Computed values

| Formula | Symmetry | System | Method | Remark | Result | measured |
|---|---|---|---|---|---|---|
| rutile HfO₂ | - | +2% equibiaxial strain in (001) | LAK | - | computed direct gap Eg,dir 4.485 eV | unstrained HfO2 (monoclinic, P21/c): smallest direct gap 5.61 eV (powder, 300 K, diffuse reflectance) |
| TaFeIr2 | I-4m2 | - | MS-B86bl | not the ground state | E_form -0.4 eV/atom | - |
| ordered Sc₀.₂₅In₀.₂₅Al₀.₅N | C2/m | +1.6% (100) biaxial strain, out-of-plane dimension fixed | PBEsol | - | strain energy 8.482 meV atom⁻¹; average in-plane normal stress (+ tensile, − compressive) 8.407 GPa | - |
| wolframite-type NiMoO4 | P2/c | +2% biaxial strain in the (010) plane | HSE06 | not the ground state; without LO-TO splitting | top zone-centre optical mode 882 cm⁻¹ | unstrained NiMoO4 (P2/c): highest zone-centre phonon 852 cm⁻¹ (polycrystal, 295 K, Raman spectroscopy) |
| Co₂HfSi₂ | I4/mmm | -1% equibiaxial strain in (110) | LAK | - | computed VBM–CBM gap 0.0 eV | - |
| FeMnNi | I4mm | - | PBEsol | doubtful | polycrystalline longitudinal sound velocity 6.597 km s⁻¹; isotropic aggregate VS 3.789 km s⁻¹; θD from the mean sound velocity 573.5 K | - |
| K2NiF4-type Rb₂MnF₄ | - | - | r2SCAN+rVV10 | not the ground state | largest local spin magnetic moment μ_spin 4.412 μB | - |
| Ca₆Se₃S₂ | C2/m | - | N12-SX | - | computed VBM–CBM gap 0.9 eV | - |
| Hf₃Pt₃Ge₂C | I4̄m2 | constrained to the Ti₃Pt₃Ge₂C lattice | PBEsol | - | lowest zone-centre optic mode frequency (negative when imaginary) 42.85 cm⁻¹ | - |
| Ga₇PAs₆ | I4̄m2 | - | r2SCAN | - | E_form -0.5 eV/atom | - |
| Ti₄GePN₂ | P6̄m2 | - | r2SCAN+rVV10 | - | E_form -1.5 eV/atom | - |
| Rb4I3BrF4 | Amm2 | - | HISS | - | cell volume per atom 30 Å^3/atom | - |
| Tl₂SnPbSe₃ | Cm | constrained to the Tl₂SnPbS₃ lattice | r2SCAN | - | lowest zone-centre optic mode frequency (negative when imaginary) 34.67 cm⁻¹ | - |
| skippenite (Bi₂Se₂Te) | R3̄m | - | HSE06+D3(BJ) | - | cell volume per atom 29 Å^3/atom | volume 29.43 Å³/atom (diffraction) |
| Sr₂ScSbO₆ | C2/m | - | PBEsol | - | bulk modulus K 155 GPa | - |
| ordered BeSn₀.₅Ge₀.₅BiAs | C2 | - | SG4 | - | E_form 0.1 eV/atom | - |